Computed values

DFT-PBEsol run on Ca4PSbBr2 (P2/m, No. 10) (remark: doubtful) finished: εs = 17
DFT-PBEsol run on CaCdO2 (R-3m, No. 166) finished: εs = 16
DFT-PBEsol run on NaLa2TaS4O2 (P1, No. 1) finished: εs = 27
r2SCAN+D3(BJ) run on CdZn3S3Se (Pmm2, No. 25) finished: εs = 9
DFT (r2SCAN) run on K2CdTe2 (Ibam, No. 72) finished: εs = 9
DFT-PBEsol run on Ca5Se4Te (I4/m), -3% biaxial strain in the (001) plane, other dimensions held finished: εs = 12
DFT-PBEsol run on LiN3 (R-3m, No. 166) finished: εs = 9
DFT-PBEsol run on Cs2BaZn2Se3S (Cm, No. 8) finished: εs = 11
DFT-PBEsol run on Rb3BAs2 (C2/c, No. 15) finished: εs = 9
DFT (LDA) run on Rb2TeO4 (I-42m, No. 121) finished: εs = 4
DFT-PBEsol run on MgBeZn2S4 (P3m1, No. 156) finished: εs = 8
DFT (r2SCAN) run on HgSiF6 (R-3, No. 148), same cell size and shape as HgGeF6 finished: εs = 7
DFT-PBEsol run on Mg2ZrO4 (Pbam, No. 55) finished: εs = 19
DFT (r2SCAN) run on Be4Se3O (P-43m, No. 215), [110] axis strained by +2%, remaining dimensions unchanged finished: εs = 11
DFT (r2SCAN) run on InAl3P2As2 (R3m, No. 160) finished: εs = 11
DFT (r2SCAN) run on La3Tl3S3TeSe2 (Cm, No. 8), +5.4% shear deformation between [100] and [010] finished: εs = 21
DFT-PBEsol run on PbCdTe2 (Pmc21, No. 26) finished: εs = 13
r2SCAN+D3(BJ) run on BaYF5 (P4/mmm, No. 123) finished: εs = 12
DFT (r2SCAN) run on LaTlSSe (P-6m2, No. 187) finished: εs = 22
DFT (r2SCAN) run on La3NOS2 (C2/m, No. 12), +1.5% shear deformation between [100] and [010] finished: εs = 18
DFT (r2SCAN) run on Rb2TeS2F4 (C2/m, No. 12) finished: εs = 6
DFT (r2SCAN) run on Cs3TlIn2O6 (C2/m, No. 12) finished: εs = 14
DFT-PBEsol run on beta-Al2TiO5 (Cmcm), +1% uniaxial strain along [001] finished: εs = 15
DFT-PBEsol run on SrIn2O4 (Pnma), -1% biaxial strain in the (010) plane finished: εs = 14 [expt.: unstrained SrIn2O4 (Pnma): static permittivity 11.2 (polycrystal, infrared reflectivity)]